Simulation summary

1. Mo<sub>2</sub>Ti<sub>2</sub>CN<sub>3</sub> (P3m1, no. 156): MACE-MPA-0 (machine-learned potential) (remark: without LO-TO splitting) highest zone-center phonon 552 cm-1
2. ordered Sc<sub>0.5</sub>In<sub>0.5</sub>N (R-3m, no. 166), ε_[0001] = -3%, uniaxial: optB88-vdW (remark: without LO-TO splitting) highest zone-center phonon 576 cm-1
3. VOTe (Pmn21): PET-OMat-S (machine-learned potential) (remark: doubtful: it relaxed to a cell whose proportions differ from the given one's by over 8%; without LO-TO splitting) highest zone-center phonon 536 cm-1
4. 3C-SiC, ε_[001] = +1%, uniaxial: DFT (PBEsol) (remark: without LO-TO splitting) highest zone-center phonon 801 cm-1 [observed: unstrained SiC (3C (zinc blende), F-43m): highest zone-centre phonon 797.5 cm⁻¹ (292 K, FTIR reflectance)]
5. KInPI (R3m): PET-OMat-S (machine-learned potential) (remark: without LO-TO splitting) highest zone-center phonon 256 cm-1
6. TiSnS<sub>4</sub> (titanium tin sulfide) (P-3m1, no. 164), +0.8% biaxial strain parallel to (0001): PBE+D3(BJ) (remark: without LO-TO splitting) highest zone-center phonon 367 cm-1
7. Al2Re (P-3m1): SevenNet-l3i5 (machine-learned potential) (remark: without LO-TO splitting) highest zone-center phonon 377 cm-1
8. half-Heusler LiMgBi: r2SCAN meta-GGA (remark: without LO-TO splitting) highest zone-center phonon 262 cm-1
9. ordered LiCuSe<sub>0.5</sub>Te<sub>0.5</sub> (P4mm, no. 99): PET-OMAD-S (machine-learned potential) (remark: without LO-TO splitting) highest zone-center phonon 314 cm-1
10. B1 HfN: LAK (remark: without LO-TO splitting) highest zone-center phonon 488 cm-1
11. B2 PdIn: DFT (PBEsol) (remark: without LO-TO splitting) highest zone-center phonon 145 cm-1
12. cubic perovskite MgTiO<sub>3</sub>: MACE-MPA-0 (machine-learned potential) (remark: without LO-TO splitting) highest zone-center phonon 615 cm-1 [observed: MgTiO3 (R-3): highest zone-centre phonon 714 cm⁻¹ (powder, 293 K, Raman spectroscopy)]
13. HfMoCN (P3m1): PET-OMAD-S (machine-learned potential) (remark: without LO-TO splitting) highest zone-center phonon 705 cm-1
14. AlC2N (Pmm2): DFT (PBEsol) (remark: without LO-TO splitting) highest zone-center phonon 1014 cm-1
15. ordered Sn<sub>0.125</sub>Ge<sub>0.125</sub>Si<sub>0.75</sub> (P-42m, no. 111), at a pressure of 1.5 GPa: GFN1-xTB (tight binding) (remark: without LO-TO splitting) highest zone-center phonon 460 cm-1
16. rhombohedral GeTe, +2% biaxial strain parallel to (0001), zero out-of-plane strain: DFT (PBE) (remark: without LO-TO splitting) highest zone-center phonon 138 cm-1 [observed: unstrained GeTe (rhombohedral, R3m): highest zone-centre phonon 122 cm⁻¹ (A1 mode, Raman)]
17. ordered Mg<sub>0.75</sub>Zn<sub>0.25</sub>O (Pm-3m, no. 221), sheared by +2.25% between the [001] and [110] axes: DFT (PBEsol) (remark: without LO-TO splitting) highest zone-center phonon 517 cm-1
18. ordered Li<sub>3</sub>SCl<sub>0.5</sub>I<sub>0.5</sub> (P4/mmm, no. 123): PBE+D3(BJ) (remark: without LO-TO splitting) highest zone-center phonon 655 cm-1
19. anatase (TiO<sub>2</sub>), -3% biaxial strain parallel to (100), zero out-of-plane strain: r2SCAN meta-GGA (remark: without LO-TO splitting) highest zone-center phonon 716 cm-1 [observed: unstrained TiO2 (anatase, I41/amd): highest zone-centre phonon 639 cm⁻¹ (powder, Raman)]
20. ordered Sn<sub>0.8</sub>Si<sub>0.2</sub>Se<sub>2</sub> (P-3m1, no. 164): optB88-vdW (remark: without LO-TO splitting) highest zone-center phonon 388 cm-1
21. CdBe<sub>4</sub>S<sub>5</sub> (cadmium beryllium sulfide) (R3m, no. 160): DFT (PBEsol) (remark: without LO-TO splitting) highest zone-center phonon 648 cm-1
22. ordered Ba<sub>0.5</sub>Ca<sub>0.5</sub>HfO<sub>3</sub> (P4/mmm, no. 123), with the lattice vectors of BaPbHf<sub>2</sub>O<sub>6</sub>: SevenNet-0 (machine-learned potential) (remark: without LO-TO splitting) highest zone-center phonon 764 cm-1
23. Ba<sub>3</sub>BPO<sub>3</sub> (P6<sub>3</sub>/mmc, no. 194), +1% biaxial strain parallel to (0001): DFT (PBEsol) (remark: without LO-TO splitting) highest zone-center phonon 1172 cm-1
24. InAlCuO4 (R3m): DFT (PBE) (remark: without LO-TO splitting) highest zone-center phonon 666 cm-1